First-principles data

## iron arsenide in I4₁md, tetragonal
N12-SX results
calculated energy band gap: 0.00 eV
experiment: FeAs (Pnma): band gap 0 eV (metallic, no gap)

## IrGe in Pnma
HSE06 results
density of electronic states g(E) within roughly 0.4 eV on either side of the Fermi level: 0.389 states/eV per atom
Hill shear modulus: 59.50 GPa
isotropic Young's modulus in the Voigt–Reuss–Hill (VRH) scheme: 161.1 GPa
Poisson's ratio νH in the Hill approximation: 0.354
aggregate compressional wave velocity VP: 4.292 km s⁻¹
aggregate shear-wave velocity VS: 2.041 km s⁻¹

## Ga2SeTe2 in R-3m, on the lattice of Sb2SeTe2
LDA results
density of electronic states g(E) within roughly 0.2 eV on either side of the Fermi level: 0.549 states/eV per atom
C11: 10.19 GPa
C12: 48.33 GPa
C13: -5.05 GPa
C33: -17.41 GPa
C44: 0.39 GPa

## Al₃FeRu₄ in P4/mmm, tetragonal
mBEEF results
enthalpy of formation: -0.65 eV atom⁻¹

## AgINi₂O₆ in R3, rhombohedral, ε_biax = +2% in the (0001) plane
PBEsol+DMFT results
remark: not the ground state
maximum dynamically screened moment of a d shell in the paramagnetic state: 1.909 μ_B
maximum equal-time d-shell moment: 1.936 μ_B

## Co₃Ni₂ in R3̄m, rhombohedral
EAM (force field) results
bulk modulus B: 178 GPa

## Hf₂Mn₂Zn in Immm, orthorhombic
PBEsol+DMFT results
maximum dynamically screened moment of a d shell in the paramagnetic state: 0.547 μ_B
maximum equal-time d-shell moment: 2.024 μ_B
quasiparticle mass enhancement: 1.409

## carbon dioxide phase III, uniaxial strain ∥ [100]: +2.4%, transverse dimensions constant
r2SCAN-L results
calculated energy band gap: 6.84 eV

## BiC₂La₆Sb in Fm3̄m, cubic
PBEsol results
density of electronic states g(E) within roughly 0.2 eV on either side of the Fermi level: 0.751 states/eV per atom
Hill shear modulus: 40.38 GPa
isotropic Young's modulus in the Voigt–Reuss–Hill (VRH) scheme: 101.0 GPa
C11: 138.4 GPa
C12: 32.11 GPa
C44: 33.56 GPa

## Ga₂SSb₂Se₅ in P3̄m1, trigonal
rev-vdW-DF2 results
density of electronic states g(E) within roughly 0.2 eV on either side of the Fermi level: 0.179 states/eV per atom

## Ca4Bi4O8IBr3 in Cm, -1% biaxial strain in the (010) plane
r2SCAN results
remark: doubtful: the k-points may have missed a band edge, or a crossing of bands
average electron effective mass: 0.64 m₀

## YTaGe in P4/nmm
HISS results
calculated energy band gap: 0.00 eV